We ran HSE06 on cubic CdS (F-43m) and found that its calculated E_g (direct) is 2.11 eV and its calculated energy gap including spin-orbit interaction is 2.08 eV. As measured, it has a band gap of 2.42 eV (sphalerite, 298 K).
We ran r2SCANh on ZnAlAsS (Pca2_1) and found that its calculated E_g (direct) is 3.15 eV, its calculated energy gap including spin-orbit interaction is 3.08 eV, its ρ_calc is 3.91 g cm⁻³ and its decomposition energy (negative if stable) is 8 meV per atom.
When Bi2O2(C4O4) (C2/m) is calculated with HSE06, the calculated E_g (direct) is 3.80 eV.
When AuCl2 (P-1) is calculated with HSE06, the calculated E_g (direct) is 1.82 eV.
We ran HSE06 on Cu2CdGeSe3S (Cm) and found that its calculated E_g (direct) is 1.08 eV, its ρ_calc is 5.36 g cm⁻³ and its decomposition energy (negative if stable) is 3 meV per atom.
When Zn3TeSe2 (Imm2) is calculated with HSE06, the calculated E_g (direct) is 1.99 eV, the ρ_calc is 5.33 g cm⁻³ and the decomposition energy (negative if stable) is 16 meV per atom.
We ran HSE06 on La3In2Ga3O12 (Ia-3d) and found that its calculated E_g (direct) is 4.57 eV, its calculated energy gap including spin-orbit interaction is 4.56 eV, its ρ_calc is 6.41 g cm⁻³ and its decomposition energy (negative if stable) is -34 meV per atom.
We ran HSE06 on Sr2GeSe4 (Ama2) and found that its calculated E_g (direct) is 2.70 eV and its calculated energy gap including spin-orbit interaction is 2.58 eV. In the lab, it shows a band gap of 2.0 eV (optical).